## monoclinic FeTaTe3 (P21/m, no. 11)
r2SCAN+D3(BJ)+SOC results
calculated E_gap: 0.00 eV

## orthorhombic Fe2Pt (Cmmm, no. 65), on the lattice of Fe2Co
WC results
calculated E_gap: 0.00 eV

## orthorhombic GaCl (Cmcm, no. 63), +0.8% uniaxial strain along [001]
HSE06+D3(BJ) results
remark: doubtful: it relaxed to a cell whose proportions differ from the given one's by over 8%
calculated E_gap: 1.27 eV

## CdZn4O5 (C2/m), on the lattice of MgZn4O5
PBEsol+D3(BJ) results
calculated E_gap: 0.67 eV

## tetragonal ordered Cs1.5K0.5Te (P-4m2, no. 115)
PBEsol+SOC results
calculated E_gap: 1.57 eV

## tetragonal KAg2SbSe4 (I-42m, no. 121)
r2SCAN+SOC results
calculated E_gap: 0.28 eV

## orthorhombic Ca3SiO (Imma, no. 74), +1% biaxial strain in the (001) plane
DFT-HSE06 results
calculated E_gap: 0.58 eV
experimental value: unstrained Ca3SiO (Imma): band gap 0.87 eV (powder, diffuse reflectance)

## tetragonal ordered NaIn0.5Ga0.5Se2 (I-4, no. 82), at 0.5 GPa
PBE0-1/3 results
calculated E_gap: 3.86 eV

## tetragonal ordered BaZr0.5Hf0.5O3 (P4/mmm, no. 123)
DFT (LDA) results
calculated E_gap: 3.14 eV

## orthorhombic Fe3Ga (Immm, no. 71)
SCAN results
calculated E_gap: 0.00 eV

## trigonal Hf4CN3 (P-3m1, no. 164), on the lattice of Nb4CN3
DFT-HSE06 results
calculated E_gap: 0.00 eV

## monoclinic ordered CaSe0.2S0.6Te0.2 (Cm, no. 8)
RS-DDH results
calculated E_gap: 3.32 eV